First-principles data

At the PBEsol level, BaNb2O6 (space group P4/mmm) shows a V/N of 14.0 Å³ per atom. When BaNb2O6 (P21/c) is measured, the volume is 13.86 Å³/atom (diffraction).

According to BLYP, TiPtCu2 (space group #123) has a heat of formation of -0.30 eV/atom.

According to TPSS, Al4N3P (space group #6) has a directionally averaged hole effective mass (harmonic mean) of 0.402 m_0.

At the r2SCAN level, Cu3AsSe4 (space group I-42m) (-0.8% uniaxial strain along [001]) shows a V/N of 21.4 Å³ per atom.

According to PET-OMat-S (machine-learned potential), Ca2PtPd (space group #123) (remark: without LO-TO splitting) has a maximum zone-center phonon frequency (no LO-TO splitting) of 270 cm-1.

At the RPA@r2SCAN level, SrPdTe (space group #187) (remark: doubtful: it includes the strain energy of another functional's geometry) shows a heat of formation of -1.27 eV/atom.

At the PBEsol level, MgZn3S2Te2 (space group #5) (+0.8% [100] uniaxial strain) shows a V/N of 24.2 Å³ per atom.

At the MS-PBEl level, LaIr3Pt2 (space group #191) shows an average DOS within approximately ±0.2 eV of the Fermi level of 0.800 states/eV per atom.

At the PBEsol level, Sr2Lu2Cu2Se3S3 (space group #8) (-1.5% [010] uniaxial strain) shows a V/N of 21.4 Å³ per atom.

According to r2SCAN, IrPtNiAl3 (space group #99) has a V/N of 13.2 Å³ per atom.

At the r2SCAN level, BeCdSi2Bi4 (space group #82) shows a density ρ of 6.923 g/cm³, a nearest-neighbor distance averaged over all atoms of 2.638 Å, a unit-cell edge length a of 6.260 Å, a c of 12.41 Å and an avg. NN distance at the Si site (4 neighbors) of 2.708 Å.

According to r2SCAN, CuInGeS4 (space group #82) (biaxial ε_∥ = +3%, (100) plane) has a c of 10.39 Å, a density ρ of 3.909 g/cm³, a nearest-neighbor distance averaged over all atoms of 2.290 Å, a smallest first-neighbour distance of sulfur of 2.243 Å, a longest S bond length in the first coordination shell of 2.501 Å and an out-of-plane strain ε_⊥ for the (100) orientation of -3.139 %. In the lab, unstrained CuInGeS4 (tetragonal) shows a density of 4.02 g/cm³ (directly measured density).

According to PBEsol, Ti3NbCN3 (space group #25) has an elastic Debye temperature θ_D of 874.3 K.

At the PBEsol level, LaAuGa2 (space group #166) shows an average DOS within approximately ±0.2 eV of the Fermi level of 0.486 states/eV per atom, an average Fermi velocity of 5.345 10⁵ m/s, a modulus of rigidity (Hill average) of 38.74 GPa, an E_Hill of 100.6 GPa, a c11 of 166.8 GPa and a c12 of 70.62 GPa.

According to AM05, orthorhombic tridymite (silicon(IV) oxide) (space group #20) (biaxial ε_∥ = +2%, (100) plane) has a computed smallest direct gap of 5.727 eV. When unstrained SiO2 (P42/mnm) is measured, the optical gap is 8.75 eV (single crystal, 290 K, optical absorption threshold).

According to LDA, BaAs2P (space group #12) (remark: without LO-TO splitting) has a maximum zone-center phonon frequency (no LO-TO splitting) of 425 cm-1.

According to B3PW91, SbAsV2O8 (space group #3) has a computed band-gap energy of 3.77 eV.

At the HSE12s level, CaLa2AlO (space group #123) shows a lowest Γ-point phonon frequency excluding acoustic modes (imaginary reported as negative) of 89.47 cm-1.

At the HISS level, NaYIn2Br6 (space group #146) shows a computed smallest direct gap of 4.558 eV.

According to SOGGA, Sc2CuGa3 (space group #156) has a heat of formation of -0.62 eV/atom.

At the mBJ level, wurtzite BAs (space group P63mc) shows a computed smallest direct gap of 2.737 eV. Experiment gives BAs (F-43m) a smallest direct gap of 4.12 eV (298 K, ellipsometry).

At the N12 level, Ba2IrZnN (space group #123) (-2% [110] uniaxial strain) shows an average DOS within approximately ±0.2 eV of the Fermi level of 0.467 states/eV per atom, a ΔE vs. the undeformed cell of 0.613 meV/atom and a uniaxial stress σ (positive in tension) of -0.389 GPa.

According to PBEsol, zirconium orthogermanate (space group #119) (in the unit cell of ZrSnO4) has a computed smallest direct gap of 2.372 eV.

According to AM05, RbInS2 (space group #166) (remark: without LO-TO splitting) has a maximum zone-center phonon frequency (no LO-TO splitting) of 275 cm-1.